First-principles data

PtAg<sub>3</sub> in P6<sub>3</sub>/mmc by TASK → electronic density of states near the Fermi level (within about 0.2 eV) 0.251 states/eV per atom
TiCuGa<sub>2</sub> in P4/mmm by PBEsol → elastic Debye temperature θ<sub>D</sub> 437.7 K
NaAcSbH in P-6m2, +1% uniaxial strain along [0001] by PBEsol → lowest ω<sub>opt</sub>(Γ) (< 0 if imaginary) 64.44 cm⁻¹
MgCd<sub>2</sub>BeS<sub>4</sub> in Pm by LDA (remark: doubtful: it includes the strain energy of another functional's geometry) → ΔH<sub>f</sub> -0.94 eV/atom
Pd4Zn2CdSn in P4/mmm by PBEsol (remark: without LO-TO splitting) → top zone-centre optical mode 198 cm⁻¹
Ag2AlGaS2Te2 in P1 by PET-MAD-S 1.6 (machine-learned potential) → G<sub>H</sub> 17.30 GPa, Young's modulus E in the Hill approximation 46.67 GPa, ω<sub>max</sub>(Γ) of the simulation cell 406.8 cm⁻¹, ΔE<sub>mix</sub> vs. Cc AgAlSTe and Cc AgGaSTe 0.419 meV/atom, Poisson's ratio (Voigt–Reuss–Hill average) 0.349, polycrystalline P-wave velocity 3.822 km/s
LaCo<sub>2</sub>SnSi in I4mm by r²SCAN+rVV10 → ΔH<sub>f</sub> -0.46 eV/atom
CaBi<sub>2</sub>ZrO<sub>6</sub> in R3 by PBEsol → static relative permittivity 37.3
Zr3NbAl2C2 in P3m1 by HSEsol → electronic density of states near the Fermi level (within about 0.2 eV) 0.260 states/eV per atom
Fe6Co3Si2Ge in C2/m by PBEsol+DMFT → largest local d moment surviving at long times in the paramagnet 1.759 μB, largest instantaneous d-shell moment m<sub>inst</sub> 2.297 μB
Zr<sub>2</sub>MgIn in I4/mmm by LDA → electronic density of states near the Fermi level (within about 0.2 eV) 0.892 states/eV per atom, avg. Fermi velocity v<sub>F</sub> 3.951 10⁵ m/s
B1 KBr by PBEsol → polycrystalline P-wave velocity 3.066 km/s, S-wave velocity of the polycrystalline material 1.705 km/s, elastic Debye temperature θ<sub>D</sub> 172.4 K [measured: longitudinal speed of sound 3.08 km/s (298 K), transverse speed of sound 1.696 km/s (rock salt, single crystal, 300 K, Hill average of single-crystal constants, ultrasonic pulse), Debye temperature 177 K (calorimetric, low-temperature limit)]
BeZn<sub>2</sub>CdS<sub>4</sub> in P-42m by PBEsol → hole eff. mass (directional harmonic avg.) 0.408 m_e, G<sub>H</sub> 32.87 GPa, Young's modulus E in the Hill approximation 86.40 GPa, elastic modulus C<sub>11</sub> 107.9 GPa, elastic modulus C<sub>12</sub> 64.54 GPa
TaAu in P4/nmm by PBEsol → calculated E<sub>g</sub> 0.00 eV
Sc<sub>6</sub>As<sub>2</sub>PSe<sub>3</sub> in C2/m by r2SCAN → minimum first-shell distance around P 2.647 Å, longest P–neighbour distance in the first coordination sphere 2.715 Å
BaIrNiAu in R3m, on the lattice of BaIrNiCu by r2SCAN → ⟨d<sub>NN</sub>⟩ 2.651 Å, avg. NN distance at the Au site (6 neighbors) 2.605 Å
ZrS<sub>2</sub> in C2/m by PET-OMAD-S (machine-learned potential) → volume per atom 22.1 Å³/atom
K<sub>2</sub>PdS<sub>2</sub> in Immm by r²SCAN+D3(BJ) → static relative permittivity 8.3
BaCdOSe in P63mc, +1.5% biaxial strain in the (0001) plane, other dimensions held by LDA → strain energy per atom 4.971 meV/atom, average in-plane stress (tensile positive) 2.162 GPa
SrGa<sub>2</sub>O<sub>4</sub> in Pnma by HSE06 → volume per atom 11.0 Å³/atom [measured: SrGa2O4 (P21/c): volume 14.42 Å³/atom (diffraction)]
LuZrGe in P4/nmm by LDA → electronic density of states near the Fermi level (within about 0.2 eV) 0.747 states/eV per atom
ordered In<sub>0.5</sub>Al<sub>0.5</sub>N in Pmn2<sub>1</sub> by r²SCAN+D3(BJ) → calculated direct gap E<sub>g</sub>,dir 1.490 eV [measured: In0.5Al0.5N (alloy, wurtzite, P63mc): optical gap 2.56 eV (film, sputtered on sapphire, degenerate n-type 10^20-10^21 cm-3, Burstein-Moss shifted)]
SrPbSn2O6 in R3 by optB88-vdW (remark: doubtful: the cell and its end members may not have kept one structure) → ΔE<sub>mix</sub> vs. R-3 PbSnO<sub>3</sub> and R-3 SrSnO<sub>3</sub> 1.238 meV/atom
Ba<sub>2</sub>AlTaO<sub>6</sub> in Fm-3m, +1% uniaxial strain along [001] by PBEsol → calculated E<sub>g</sub> 3.56 eV